{"compound": "LaPt5", "space_group": "P6/mmm", "method": "r²SCAN+SOC", "remark": "doubtful: it includes the strain energy of another functional's geometry", "formation energy [eV per atom]": -0.80}
{"compound": "In2NP", "space_group": "P3m1", "system": "carbon substitutional on nitrogen (CN), 1/9 substitution", "method": "HSE06", "remark": "doubtful", "net spin moment of the cell [μB]": 1}
{"compound": "GeBiSbTe4", "space_group": "Cm", "method": "rev-vdW-DF2", "lattice constant a [Å]": 27.87, "lattice constant b [Å]": 4.322, "lattice constant c [Å]": 7.488, "density [g/cm³]": 6.755, "mean distance to the nearest neighbour [Å]": 2.989, "β of the conventional cell [°]": 95.12}
{"compound": "hcp Al", "space_group": "P63/mmc", "method": "r2SCAN", "lattice constant a [Å]": 2.813, "lattice constant c [Å]": 4.669}
{"compound": "MnP-type PdGe", "space_group": "Pnma", "system": "(010) surface, 3.6 Å film", "method": "PBE", "remark": "doubtful: it includes the strain energy of another functional's geometry", "surface energy [J/m²]": 0.84}
{"compound": "Ge3Si3N8", "space_group": "R3", "system": "C substituting for N (next to 2 Ge and 1 Si), 1 in 16", "method": "HSE06@PBE", "calculated gap between filled and empty levels [eV]": 2.256, "net spin moment of the cell [μB]": 1, "largest spin moment on one atom [μB]": 0.233}
{"compound": "VMoN2", "space_group": "P-6m2", "system": "(11-20) surface, 6.9 Å film", "method": "optB88-vdW", "density of states within about 0.2 eV of the Fermi level [states/eV per atom]": 0.570}
{"compound": "ZrTiSi2", "space_group": "Pmn21", "method": "PBE", "remark": "without LO-TO splitting", "highest zone-center phonon [cm⁻¹]": 417}
{"compound": "W2Si3Ge", "space_group": "Amm2", "system": "(010) surface, 4.6 Å film", "method": "LDA", "work function [eV]": 4.79}
{"compound": "ZnCl2", "space_group": "R-3m", "system": "nanosheet, 2-layer", "method": "r²SCAN+rVV10", "ionization energy [eV]": 8.19}
{"compound": "NaBaSrO6Cl", "space_group": "F-43m", "method": "PBE", "electron effective mass [electron masses]": 0.52}
{"compound": "LiY3S3Se2", "space_group": "P-62m", "method": "PBE", "remark": "doubtful", "hole mass (harmonic mean over directions) [m_e]": 0.941}
{"compound": "zinc-blende InP", "space_group": "F-43m", "system": "(110) surface, 16.6 Å film", "method": "LDA", "calculated band gap [eV]": 0.91, "experiment": "bulk InP (sphalerite, F-43m): band gap 1.35 eV (at Γ)"}
{"compound": "rhombohedral BaTiO3", "method": "MACE-MPA-0 (machine-learned potential)", "volume [Å³ per atom]": 13.5, "experiment": "volume 12.84 Å³/atom (diffraction)"}
{"compound": "ZrMoS4", "space_group": "Cm", "method": "r²SCAN+D3(BJ)", "calculated band gap [eV]": 0.00}
{"compound": "Na2SrCdSb2", "space_group": "Pmc21", "system": "neutral cadmium vacancy (VCd), vs. pure elements, 24 atoms/cell", "method": "PBEsol", "formation energy [eV]": 1.78}
{"compound": "wurtzite SiGe", "space_group": "P63mc", "system": "(11-20) face, 7.8 Å thick hydrogen-passivated film", "method": "LDA", "electron affinity [eV]": 3.32}
{"compound": "CrOCl", "space_group": "Pmmn", "system": "nanosheet, 2-layer", "method": "r2SCAN", "hole mass (harmonic mean over directions) [m_e]": 0.856, "largest spin moment on one atom [μB]": 2.909}
{"compound": "Ga5Sb4Bi", "space_group": "R3m", "system": "(11-20) surface, 8.9 Å film", "method": "SevenNet-l3i5 (machine-learned potential)", "surface energy [J/m²]": 0.36}
{"compound": "In3Ga2AlP6", "space_group": "C2", "method": "SevenNet-l3i5 (machine-learned potential)", "volume [Å³ per atom]": 23.6}
{"compound": "CoNiAl2", "space_group": "P21", "system": "(001) face, 18.3 Å slab", "method": "r2SCAN", "density of states within about 0.2 eV of the Fermi level [states/eV per atom]": 0.661}
{"compound": "Sb2Se2Te", "space_group": "R-3m", "method": "r²SCAN+D3(BJ)", "hole mass (harmonic mean over directions) [m_e]": 0.245}
{"compound": "4H-ZnS", "space_group": "P63mc", "system": "gallium substitutional on zinc (GaZn) (site 2 of 2), dopant: Ga, 25%", "method": "PBE", "lattice constant a [Å]": 3.895, "lattice constant c [Å]": 13.01, "mean distance from the doped site to its 4 nearest neighbours [Å]": 2.497, "change in volume per atom [%]": 6.130}
{"compound": "Cu2ReBr6", "space_group": "R-3", "system": "sheet, 2 layers", "method": "rev-vdW-DF2", "largest spin moment on one atom [μB]": 2.166}
{"compound": "AlB2", "space_group": "P6/mmm", "system": "(11-20) face, 9.0 Å slab", "method": "rev-vdW-DF2", "remark": "doubtful: it includes the strain energy of another functional's geometry", "surface energy [J/m²]": 2.24}
{"compound": "bcc Fe", "space_group": "Im-3m", "system": "(110) surface, 7.9 Å film", "method": "PBE", "density of states within about 0.2 eV of the Fermi level [states/eV per atom]": 1.224, "spin polarisation near the Fermi level [%]": 20.02, "largest spin moment on one atom [μB]": 2.483}
{"compound": "AlVC2", "space_group": "R3m", "system": "neutral vanadium vacancy (Vac(V)), 28-atom simulation cell", "method": "PBEsol", "mean outward shift of the defect site's first shell of neighbours [Å]": 0.358, "largest shift of a host atom [Å]": 0.729}
{"compound": "SnSi5Ge5C", "space_group": "Pm", "method": "GFN1-xTB (tight binding)", "density of states within about 0.4 eV of the Fermi level [states/eV per atom]": 0.147}
{"compound": "PdNiGeSi", "space_group": "Pmn21", "system": "(100) face, 6.9 Å slab", "method": "r2SCAN", "work function [eV]": 4.63}
{"compound": "SiSeS", "space_group": "Pban", "system": "bromine substitutional on selenium (BrSe), 1/16 substitution", "method": "PBE+D3(BJ)", "net spin moment of the cell [μB]": 1, "largest spin moment on one atom [μB]": 0.223}
{"compound": "rock-salt ZrN", "space_group": "Fm-3m", "system": "Ti substituting for Zr, 1 in 16", "method": "PBE", "lattice constant a [Å]": 4.578, "mean distance from the doped site to its 6 nearest neighbours [Å]": 2.246, "change in volume per atom [%]": -1.144}
{"compound": "BaSr2Sn3O9", "space_group": "P-3m1", "method": "HSE06@PBE", "calculated band gap [eV]": 2.55}